SevenNet-l3i5 (machine-learned potential) predicts that an isolated sheet of BiSbSe₃ has a lowest zone-centre optic mode frequency (negative when imaginary) of 32.52 cm^-1.
PBE predicts that L12 Ni₃Fe (#221) has a lowest zone-centre optic mode frequency (negative when imaginary) of 197.7 cm^-1.
r2SCAN predicts that CuAlTi2O6 (R3) (+2.4% biaxial strain in the (0001) plane) has a lowest zone-centre optic mode frequency (negative when imaginary) of 77.72 cm^-1.
PET-OMat-S (machine-learned potential) gives trigonal In₂GaSb₃ (#156) a lowest zone-centre optic mode frequency (negative when imaginary) of 24.74 cm^-1.
PBE predicts that InGaN2 (P3m1) has a lowest zone-centre optic mode frequency (negative when imaginary) of 65.73 cm^-1.
PBE+D3 gives A-type Lu₂O₃ ((0001) biaxial strain, ε = -1.5%) a lowest zone-centre optic mode frequency (negative when imaginary) of 100.6 cm^-1.
PET-OMat-S (machine-learned potential) gives orthorhombic Ga (#64) a lowest zone-centre optic mode frequency (negative when imaginary) of 62.96 cm^-1.
MACE-MPA-0 (machine-learned potential) gives trigonal In₈P₂As₃Sb₃ (#156) a lowest zone-centre optic mode frequency (negative when imaginary) of 19.31 cm^-1.
GFN1-xTB (tight binding) gives monoclinic Al₅NP₃As (#8) a lowest zone-centre optic mode frequency (negative when imaginary) of 71.11 cm^-1.
PBEsol predicts that monoclinic LaTaO₄ (#13) has a lowest zone-centre optic mode frequency (negative when imaginary) of 102.8 cm^-1.
PBE gives hexagonal Sr₂TlAsI₂ (#187) (biaxially strained by +2.25% in the (0001) plane, cell otherwise fixed) a lowest zone-centre optic mode frequency (negative when imaginary) of 27.82 cm^-1.
MACE-MPA-0 (machine-learned potential) predicts that orthorhombic Pb₂ZrTiO₆ (#25) (relaxed from a Pmm2 structure) has a lowest zone-centre optic mode frequency (negative when imaginary) of 37.41 cm^-1.
AM05 predicts that K2MgH4 (I4/mmm) (+3.6% biaxial strain in the (001) plane) has a lowest zone-centre optic mode frequency (negative when imaginary) of 98.23 cm^-1, an ε∞ (isotropic average) of 3.208, a long-wavelength refractive index n∞ averaged over polarisation directions of 1.791 and a birefringence n∥ − n⊥ relative to the optic axis of -0.060.
LDA predicts that tetragonal CdO (#136) has a lowest zone-centre optic mode frequency (negative when imaginary) of 26.00 cm^-1.
PBEsol predicts that hexagonal CrSi₂ (+2.4% axial strain in the [0001] direction) has a lowest zone-centre optic mode frequency (negative when imaginary) of 203.7 cm^-1.
PBE predicts that Bi (P4/nmm) (at 3 GPa) has a lowest zone-centre optic mode frequency (negative when imaginary) of 31.81 cm^-1.
Stillinger-Weber (force field) gives wurtzite CdS (#186) (+6.75% [112̄0]/[0001] shear strain) a lowest zone-centre optic mode frequency (negative when imaginary) of 94.64 cm^-1.
r2SCAN+rVV10 predicts that monoclinic InS (#12) ((001) biaxial strain, ε = +1%) has a lowest zone-centre optic mode frequency (negative when imaginary) of 60.07 cm^-1.
SevenNet-l3i5 (machine-learned potential) predicts that orthorhombic HfZrCrN₃ (#44) has a lowest zone-centre optic mode frequency (negative when imaginary) of 102.0 cm^-1.
PBE gives a sheet of MoSeTe (+1% biaxial strain in its plane) a lowest zone-centre optic mode frequency (negative when imaginary) of 132.7 cm^-1.
PBEsol gives orthorhombic InAl₃P₂As₂ (#25) (biaxially strained by +3% in the (010) plane, cell otherwise fixed) a lowest zone-centre optic mode frequency (negative when imaginary) of 63.81 cm^-1.
PET-MAD-S 1.6 (machine-learned potential) gives tetragonal WGe₂ (#139) (at the lattice parameters of WSi₂) a lowest zone-centre optic mode frequency (negative when imaginary) of 219.0 cm^-1.
PET-OMat-S (machine-learned potential) gives orthorhombic ScVH₂ (#47) a lowest zone-centre optic mode frequency (negative when imaginary) of 166.2 cm^-1.
PBEsol gives cubic C (#227) ((001) biaxial strain, ε = +3.6%) a lowest zone-centre optic mode frequency (negative when imaginary) of 1218 cm^-1.
PBE gives WC-type NbN (P-6m2) (+2% uniaxial strain along [1-100]) a lowest zone-centre optic mode frequency (negative when imaginary) of 499.7 cm^-1.
PBEsol gives 3C-SiC (#216) (+2.4% axial strain in the [001] direction) a lowest zone-centre optic mode frequency (negative when imaginary) of 773.1 cm^-1, an ε∞ (isotropic average) of 7.115, a long-wavelength refractive index n∞ averaged over polarisation directions of 2.667 and a birefringence n∥ − n⊥ relative to the optic axis of 0.025. When unstrained SiC (F-43m) is measured, the electronic permittivity is 6.52. When unstrained SiC (moissanite, P63mc) is measured, the size of the birefringence is 0.043 (synthetic). When unstrained SiC (β (zincblende), F-43m) is measured, the refractive index is 2.64.
PBEsol gives tetragonal ordered AlAs₀.₅Sb₀.₅ (#115) (uniaxial ε_[110] = +2%, ε⊥ = 0) a lowest zone-centre optic mode frequency (negative when imaginary) of 76.54 cm^-1.
PET-OMat-S (machine-learned potential) predicts that WSiC2 (P63mc) (+3% biaxial strain in the (0001) plane) has a lowest zone-centre optic mode frequency (negative when imaginary) of 58.57 cm^-1.
MACE-MPA-0 (machine-learned potential) predicts that hexagonal RbGaSiO₄ (#173) has a lowest zone-centre optic mode frequency (negative when imaginary) of 60.02 cm^-1.
MACE-MPA-0 (machine-learned potential) predicts that hexagonal Mn₂SbCl (#187) has a lowest zone-centre optic mode frequency (negative when imaginary) of -57.43 cm^-1.
MACE-MPA-0 (machine-learned potential) gives orthorhombic ScTaO₄ (#65) a lowest zone-centre optic mode frequency (negative when imaginary) of 16.17 cm^-1.
PBE gives tetragonal RuCuAl₄ (#129) ((001) biaxial strain, ε = -2%) a lowest zone-centre optic mode frequency (negative when imaginary) of 63.09 cm^-1.